Ca2Sc2O5 in P-1
functional: r²SCAN
atomic volume: 13.4 Å^3/atom

scandium indium oxide (ScIn3O6) in Ia-3, #206
functional: r²SCAN
atomic volume: 12.8 Å^3/atom

B2 Co2 O3 Se3 in P1, #1
functional: r2SCAN+rVV10
atomic volume: 14.2 Å^3/atom

Ti3C2 in P-3m1
functional: r²SCAN
atomic volume: 12.1 Å^3/atom

ScCoNi3As4 in Pm
functional: r2SCAN+rVV10
atomic volume: 14.9 Å^3/atom

yttrium hafnium nitride (YHf3N5) in Cmcm, #63
functional: r²SCAN
atomic volume: 12.6 Å^3/atom

tricopper arsenide in Cmcm, #63, spin-unpolarized
functional: r2SCAN+rVV10
atomic volume: 13.1 Å^3/atom
observed: Cu3As (P-3c1): volume 13.48 Å³/atom (diffraction)

strontium lutetium gold telluride (SrLuAuTe3) in Cmcm, #63
functional: r2SCAN+rVV10
atomic volume: 29.4 Å^3/atom